First-principles data

1. RbCd4As3 [C2/m]: PBE volume 28.2 Å³/atom; vs measured: RbCd4As3 (R-3m): volume = 26.70 Å³/atom (200 K, diffraction)
2. Cd6SeSTe4 [P3]: BLYP volume 35.6 Å³/atom
3. BiTeI [P63mc]: r2SCAN+D3(BJ) volume 38.6 Å³/atom
4. HfOS [P213]: CHGNet 0.3.0 (machine-learned potential) volume 15.4 Å³/atom
5. GeSSe [P3m1]: PET-OMat-S+D3(BJ) (machine-learned potential) volume 21.3 Å³/atom
6. CdMg4O5 [Cm]: PBE volume 13.1 Å³/atom
7. SnGeSi4 [Cm]: GFN1-xTB (tight binding) volume 25.7 Å³/atom
8. CsGeBr2Cl [Cm]: PET-MAD-S 1.6+D3(BJ) (machine-learned potential) volume 33.9 Å³/atom
9. Sn2GeSiO8 [C2]: PBEsol volume 15.8 Å³/atom
10. Zr2NbC2N [P-3m1]: PBEsol volume 11.8 Å³/atom
11. Ga4Al3InP8 [Pm]: MACE-MPA-0 (machine-learned potential) volume 21.5 Å³/atom
12. Sn2PbSi2Ge5 [C2]: PBEsol volume 25.8 Å³/atom
13. NbMoS2Se2 [Pm]: PBE+D3(BJ) volume 18.9 Å³/atom
14. wurtzite CdSe [P63mc]: PET-OMat-S (machine-learned potential) volume 29.9 Å³/atom; vs measured: volume = 28.05 Å³/atom (diffraction)
15. VWMoSi6 [Fmm2]: PBEsol volume 13.1 Å³/atom
16. WTeO6 [P21]: PBEsol volume 13.2 Å³/atom
17. WMo [Cmmm]: PET-OMat-S (machine-learned potential) volume 16.0 Å³/atom
18. C40 TaSi2: SevenNet-0 (machine-learned potential) volume 14.7 Å³/atom; vs measured: volume = 14.47 Å³/atom (diffraction)
19. ScGaP2O8 [P-4]: SevenNet-l3i5 (machine-learned potential) volume 18.0 Å³/atom
20. ordered Sn0.25Ge0.75 [P3m1]: PBEsol volume 25.6 Å³/atom
21. Mg3SbAsP4 [P-43m]: PBE volume 24.5 Å³/atom
22. Cd2SeSO8 [Amm2]: PBE volume 14.5 Å³/atom
23. KNi2Se2 [I4/mmm]: MACE-MPA-0 (machine-learned potential) volume 19.8 Å³/atom; vs measured: volume = 20.49 Å³/atom (300 K, diffraction)
24. Mg4SiGe3N8 [P1]: PET-MAD-S 1.6 (machine-learned potential) volume 11.5 Å³/atom
25. FePdSn2Pb2 [C2]: SevenNet-0 (machine-learned potential) volume 22.2 Å³/atom
26. Cu2ZnHfSe4 [C2]: PBEsol volume 22.4 Å³/atom
27. ordered InAs0.75P0.25 [P-43m]: MACE-MPA-0 (machine-learned potential) volume 28.9 Å³/atom
28. Cs3Rb3Au2Ge8 [Pmm2]: LDA volume 32.0 Å³/atom
29. InGaAlAs3 [Imm2]: PET-OMAD-S (machine-learned potential) volume 24.5 Å³/atom
30. Co2B [I4/mcm]: PBE volume 8.7 Å³/atom; vs measured: volume = 8.85 Å³/atom (diffraction)
31. CdTe: RPBE volume 38.0 Å³/atom; vs measured: volume = 34.01 Å³/atom (diffraction)
32. HgSO4 [Pmn21]: r2SCAN+rVV10 volume 12.6 Å³/atom; vs measured: volume = 12.65 Å³/atom (diffraction)